Calculated properties

## GeSiCSn (010) surface (Pmm2), 13.2 Å film
HSE06 results
density of electronic states g(E) within roughly 0.2 eV on either side of the Fermi level: 0.172 states/eV per atom

## NiAgSe3 (010) surface (C2/m), 17.3 Å film
LDA results
density of electronic states g(E) within roughly 0.2 eV on either side of the Fermi level: 0.611 states/eV per atom

## AlB2-type CrB2 (P6/mmm)
HSE06 results
density of electronic states g(E) within roughly 0.2 eV on either side of the Fermi level: 0.165 states/eV per atom
spin polarisation near the Fermi level: 28.23 %
largest local spin magnetic moment μ_spin: 2.244 μ_B
measured: ordered moment 0.5 μB (hexagonal C32 (AlB2-type), single crystal, for Cr, neutron scattering)

## yttrium hypocarbide, (11-20) surface slab, about 7 Å thick, with Lu for the outermost Y
r2SCAN+SOC results
density of electronic states g(E) within roughly 0.2 eV on either side of the Fermi level: 0.694 states/eV per atom

## Zr4N5 (C2/m), (001) surface, 6.8 Å film
rMS-RPBEl results
density of electronic states g(E) within roughly 0.2 eV on either side of the Fermi level: 0.249 states/eV per atom

## Zr6MoAg (C2/m), (100) surface, 4.7 Å film
r2SCAN+SOC results
density of electronic states g(E) within roughly 0.2 eV on either side of the Fermi level: 1.097 states/eV per atom

## Au2Ag (001) surface (I4/mmm), 6.1 Å film
BEEF-vdW results
density of electronic states g(E) within roughly 0.2 eV on either side of the Fermi level: 0.355 states/eV per atom

## GdPdTl (10-10) surface (P-62m), 6.7 Å film
r²SCAN results
density of electronic states g(E) within roughly 0.2 eV on either side of the Fermi level: 0.730 states/eV per atom
spin polarisation near the Fermi level: 27.05 %
largest local spin magnetic moment μ_spin: 7.335 μ_B

## Au5Ag, (10-10) surface slab, about 9 Å thick ({11-20} on the underlying hexagonal axes), with Cu for the outermost Au
HSE06 results
remark: doubtful
density of electronic states g(E) within roughly 0.2 eV on either side of the Fermi level: 0.190 states/eV per atom

## ZrAgAl, (001) surface slab, about 11 Å thick (on the ordered crystal's own axes)
optB86b-vdW results
density of electronic states g(E) within roughly 0.2 eV on either side of the Fermi level: 0.711 states/eV per atom

## Hf3Zr2Mn (100) surface (Cmmm), 4.9 Å film
LDA results
density of electronic states g(E) within roughly 0.2 eV on either side of the Fermi level: 1.237 states/eV per atom

## Hf2MoPtSi2 (110) surface (Pmc21), 10.1 Å film
r2SCAN+SOC results
density of electronic states g(E) within roughly 0.2 eV on either side of the Fermi level: 0.615 states/eV per atom

## SrRuP (100) surface (P4/nmm), 6.0 Å film
PBEsol results
density of electronic states g(E) within roughly 0.2 eV on either side of the Fermi level: 0.853 states/eV per atom

## NiCu2Zn3 (10-10) surface (P-3m1), 3.5 Å film
PBEsol results
remark: doubtful
density of electronic states g(E) within roughly 0.2 eV on either side of the Fermi level: 0.410 states/eV per atom

## TiPdIn (P-62m), (10-10) surface, 17.6 Å film
r²SCAN results
density of electronic states g(E) within roughly 0.2 eV on either side of the Fermi level: 0.503 states/eV per atom
spin polarisation near the Fermi level: 36.82 %
largest local spin magnetic moment μ_spin: 0.986 μ_B

## La2Mn2CGe2 (010) surface (C2/m), 10.2 Å film
HSE06 results
density of electronic states g(E) within roughly 0.2 eV on either side of the Fermi level: 0.389 states/eV per atom
spin polarisation near the Fermi level: 12.48 %
largest local spin magnetic moment μ_spin: 3.295 μ_B

## Ta3V2C5, (100) surface slab, about 9 Å thick ({211} on the underlying cubic axes), with W for the outermost Ta
rev-vdW-DF2 results
density of electronic states g(E) within roughly 0.2 eV on either side of the Fermi level: 0.446 states/eV per atom

## rock-salt americium monophosphide (110) surface, 10.0 Å film
PBEsol+D4 results
density of electronic states g(E) within roughly 0.2 eV on either side of the Fermi level: 1.442 states/eV per atom
spin polarisation near the Fermi level: 93.26 %
largest local spin magnetic moment μ_spin: 5.939 μ_B

## NiAgCu4Al2 (R3m)
r2SCAN+rVV10 results
density of electronic states g(E) within roughly 0.2 eV on either side of the Fermi level: 0.297 states/eV per atom

## Pt4ZnAl3 (100) surface (I4/mmm), 6.0 Å film
PBEsol results
density of electronic states g(E) within roughly 0.2 eV on either side of the Fermi level: 0.436 states/eV per atom

## Mg2Au3Bi (101) surface (P4/mmm), 6.3 Å film
optB88-vdW results
remark: doubtful
density of electronic states g(E) within roughly 0.2 eV on either side of the Fermi level: 0.393 states/eV per atom

## WRu3Si2 (P4/mmm)
MS1 results
density of electronic states g(E) within roughly 0.2 eV on either side of the Fermi level: 0.335 states/eV per atom

## Ba8ZnGa2 (110) surface (C2/m), 16.4 Å film
HSEsol results
density of electronic states g(E) within roughly 0.2 eV on either side of the Fermi level: 0.775 states/eV per atom

## Ti5Ge (100) surface (Cmmm), 7.8 Å film
HSE06 results
density of electronic states g(E) within roughly 0.2 eV on either side of the Fermi level: 0.603 states/eV per atom

## SrAuCuSi2 (100) surface (I-4m2), 8.5 Å film
vdW-DF3-opt2 results
density of electronic states g(E) within roughly 0.2 eV on either side of the Fermi level: 0.376 states/eV per atom

## Pt4Zn3Ga (100) surface (I4/mmm), 6.0 Å film
HISS results
density of electronic states g(E) within roughly 0.2 eV on either side of the Fermi level: 0.260 states/eV per atom

## ScPd2Pb (Fm-3m)
HSE06 results
density of electronic states g(E) within roughly 0.2 eV on either side of the Fermi level: 0.367 states/eV per atom
average vF: 7.069 10⁵ m/s

## LaAg2Sn2 (I4/mmm)
TM results
density of electronic states g(E) within roughly 0.2 eV on either side of the Fermi level: 0.268 states/eV per atom

## Ba2LaAg6, (10-10) film, about 7 Å thick ({11-20} on the underlying hexagonal axes), with Cd for the outermost Ag
HISS results
remark: doubtful
density of electronic states g(E) within roughly 0.2 eV on either side of the Fermi level: 0.756 states/eV per atom

## YZrZn2 (110) surface (Fm-3m), 9.6 Å film
BEEF-vdW results
density of electronic states g(E) within roughly 0.2 eV on either side of the Fermi level: 1.058 states/eV per atom

## PtSi2 (110) surface (Pnnm), 12.3 Å film
WC results
density of electronic states g(E) within roughly 0.2 eV on either side of the Fermi level: 0.293 states/eV per atom

## Au2SnBi (Pmmn), (100) surface, 4.4 Å film
HISS+SOC results
density of electronic states g(E) within roughly 0.2 eV on either side of the Fermi level: 0.464 states/eV per atom